DFT results

CaAgGaSb2 (space group P3m1)
functional: MACE-MPA-0 (machine-learned potential)
cell volume per atom: 27.9 Å³/atom

Mo3WS5Se3 (space group P3m1), -0.8% biaxial strain in the (0001) plane
functional: MACE-MPA-0+D3(BJ) (machine-learned potential)
cell volume per atom: 18.4 Å³/atom

ordered GeS0.5Se0.5 (space group Pmn21)
functional: r2SCAN+rVV10
cell volume per atom: 22.4 Å³/atom

RbCuScN2 (space group P-4m2), +3% uniaxial strain along [100]
functional: PBE
cell volume per atom: 19.3 Å³/atom

Na2GeWSe6 (space group R3)
functional: PET-OMat-S (machine-learned potential)
cell volume per atom: 26.8 Å³/atom

Sn3SSeTe (space group P3m1)
functional: PET-MAD-S 1.6 (machine-learned potential)
cell volume per atom: 28.6 Å³/atom

GeSb2Se2Te2 (space group I-4m2), at 1 GPa
functional: LDA
cell volume per atom: 26.6 Å³/atom

Bi2RuAlO6 (space group Fm-3m), at 6 GPa
functional: PBEsol
cell volume per atom: 11.1 Å³/atom

SrAg2ZrSn2 (space group R3m), +0.8% biaxial strain in the (0001) plane
functional: PBEsol
cell volume per atom: 25.0 Å³/atom

ε-copper(I) antimonide
functional: PBEsol
cell volume per atom: 14.4 Å³/atom

CdZn2O3 (space group Cmc21), +1% biaxial strain in the (001) plane
functional: MACE-MPA-0 (machine-learned potential)
cell volume per atom: 13.9 Å³/atom

tin(IV) oxide (SnO2) (space group P42/nmc)
functional: PBEsol
cell volume per atom: 11.3 Å³/atom
measured: SnO2 (P42/mnm): volume = 11.91 Å³/atom (diffraction)

KLuZr2O6 (space group Pmm2)
functional: SCAN
cell volume per atom: 14.6 Å³/atom

WCo3PtNi3 (space group P-4m2), -1% uniaxial strain along [110]
functional: CHGNet 0.3.0 (machine-learned potential)
cell volume per atom: 11.9 Å³/atom

Zn2SSe (space group P3m1), +1% biaxial strain in the (0001) plane
functional: PET-OMAD-S (machine-learned potential)
cell volume per atom: 21.1 Å³/atom

cubic rubidium triiodoplumbate
functional: PET-MAD-S 1.6 (machine-learned potential)
cell volume per atom: 50.5 Å³/atom

Ta3W4Ag (space group Pm), +1% uniaxial strain along [010]
functional: PBE
cell volume per atom: 17.1 Å³/atom

RuCo3NiSi10 (space group Cm), +2% uniaxial strain along [010]
functional: PBEsol
cell volume per atom: 13.1 Å³/atom

wurtzite tin monocarbide (space group P63mc)
functional: PBEsol
cell volume per atom: 15.9 Å³/atom

NiAg3 (space group Pm-3m)
functional: PBE
cell volume per atom: 16.1 Å³/atom

GaAl3O6 (space group Cm), -1% biaxial strain in the (100) plane
functional: PET-MAD-S 1.6 (machine-learned potential)
cell volume per atom: 9.6 Å³/atom

Cd7NiO8 (space group Cm)
functional: PBE+U
cell volume per atom: 16.4 Å³/atom

WIr3O8 (space group R-3), +2.4% biaxial strain in the (0001) plane
functional: PET-OMAD-S (machine-learned potential)
cell volume per atom: 9.9 Å³/atom

WRuO4 (space group Cmmm), -1% biaxial strain in the (010) plane
functional: PET-MAD-S 1.6 (machine-learned potential)
cell volume per atom: 10.7 Å³/atom

In5P2AsSb2 (space group Cm)
functional: r2SCAN
cell volume per atom: 29.8 Å³/atom

hP12-tungsten diboride (space group P63/mmc), -0.5% biaxial strain in the (10-10) plane
functional: PET-MAD-S 1.6 (machine-learned potential)
cell volume per atom: 9.1 Å³/atom
measured: unstrained WB2 (P63/mmc): volume = 8.91 Å³/atom (diffraction)

Na3InF6 (space group Fm-3m)
functional: MACE-MPA-0 (machine-learned potential)
cell volume per atom: 16.0 Å³/atom

ScInGa2O6 (space group R3)
functional: PET-MAD-S 1.6 (machine-learned potential)
cell volume per atom: 10.8 Å³/atom

Ca2NI (space group R-3m), -1% uniaxial strain along [11-20]
functional: PBEsol+D3(BJ)
cell volume per atom: 21.1 Å³/atom

MnFeCo3Ni3 (space group P-4m2), -3% biaxial strain in the (001) plane
functional: r2SCAN
cell volume per atom: 10.9 Å³/atom

Ge3Si7 (space group Imm2), -0.8% biaxial strain in the (001) plane
functional: GFN1-xTB (tight binding)
cell volume per atom: 22.4 Å³/atom

MoW3 (space group Fm-3m)
functional: PBEsol
cell volume per atom: 15.6 Å³/atom